defect chalcopyrite zinc aluminum telluride
functional: r²SCAN+rVV10
average volume per atom: 30.4 Å³/atom

Sr3Ni4As4 (C2/m)
functional: r2SCAN meta-GGA
average volume per atom: 19.4 Å³/atom

La2IrCu3 (R-3m)
functional: r2SCAN meta-GGA
average volume per atom: 18.2 Å³/atom

Li7TaO6 (No. 146)
functional: r2SCAN meta-GGA
average volume per atom: 9.1 Å³/atom

half-Heusler LuPdSb (No. 216)
functional: r2SCAN meta-GGA
average volume per atom: 22.8 Å³/atom

LaCrOSe2 (No. 62)
functional: r2SCAN meta-GGA
average volume per atom: 19.5 Å³/atom

CdIn2Se4 (I-42m)
functional: r²SCAN+rVV10
average volume per atom: 28.4 Å³/atom

YMgZn4 (No. 191)
functional: r2SCAN meta-GGA
average volume per atom: 18.2 Å³/atom

AuAsSe (No. 29)
functional: r²SCAN+D4
average volume per atom: 23.6 Å³/atom

HfNbN (P4/nmm)
functional: r2SCAN meta-GGA
average volume per atom: 14.1 Å³/atom

NaCl-type calcium monotelluride
functional: PBE0
average volume per atom: 32.5 Å³/atom
expt.: volume 31.93 Å³/atom (diffraction)

t-hafnium(IV) oxide
functional: HSE06 hybrid DFT
average volume per atom: 11.1 Å³/atom
expt.: HfO2 (P21/c): volume 11.53 Å³/atom (diffraction)